Within r²SCAN, the (001) facet of Sc3SiSe2 (space group Immm) (11.5 Å thick film) is found to have a surface energy of 0.85 J/m².
The (11-20) facet of AuGa (space group P63/mmc) (7.7 Å thick film) was studied in r2SCAN+SOC, where its work function equals 4.40 eV.
Within r2SCAN+rVV10, TaMo2WSe8 (space group Pmm2) (remark: doubtful: it includes the strain energy of another functional's geometry) is found to have an energy of mixing from TaW3Se8 and TaMo3Se8 in the Pmm2 structure of -1.177 meV/atom.
The (11-20) surface of NiCuF6 (space group R-3) (7.3 Å film) was studied in r²SCAN (remark: doubtful), where its ionization potential equals 9.08 eV.
The (100) facet of cesium calcium bromide (space group Cmcm) (6.4 Å thick film) was studied in vdW-DF3-opt1, where its electron affinity equals 2.01 eV.
The (11-20) facet of BaPdP (space group P63/mmc) (6.2 Å thick film) was studied in GGA-PBEsol, where its surface energy equals 0.95 J/m².
As measured, LaGaO3 (orthorhombic perovskite, Pnma) has a band gap of 4.4 eV. rhombohedral LaGaO3 (space group R-3c) was studied in HSE, where its calculated widest gap near the Fermi level equals 5.498 eV and its calculated gap between filled and empty levels equals 5.498 eV.
In experiments on undoped Cs3Bi2Br9 (P-3m1), the band gap is 2.5 eV. S substituting for Br (next to 2 Bi) in Cs3Bi2Br9 (space group P-3m1) (1 in 18) was studied in HSE, where its calculated widest gap near the Fermi level equals 2.301 eV, its calculated gap between filled and empty levels equals 0.624 eV, its net spin moment of the cell equals 1 μB and its largest spin moment on one atom equals 0.241 μB.
A neutral Hg vacancy (next to 4 Se) in HgZn3S2Se2 (space group P3m1) (48-atom cell) was studied in r²SCAN, where its calculated widest gap near the Fermi level equals 0.714 eV and its calculated gap between filled and empty levels equals 0.000 eV.
Within WC, CsTlO2 (space group R-3m) is found to have a shear modulus (Hill average) of 30.13 GPa, a Young's modulus (Hill average) of 80.08 GPa, an elastic constant C11 of 124.2 GPa, an elastic constant C12 of 70.82 GPa and an elastic constant C13 of 44.40 GPa.
In the lab, HoAu2 (I4/mmm) shows a volume of 20.15 Å³/atom (diffraction). HoAu2 (space group I4/mmm) was studied in r²SCAN, where its volume equals 20.9 Å³ per atom.
Within GGA-PBEsol, a (10-10) surface slab of Ti3Nb3GeSi2 (approximately 12 Å thick, indexed in the unit cell of the ordered structure) is found to have a lattice constant a of 3.519 Å, a lattice constant b of 6.814 Å, a mean distance to the nearest neighbour of 2.576 Å and a height between the outermost atoms of 10.27 Å.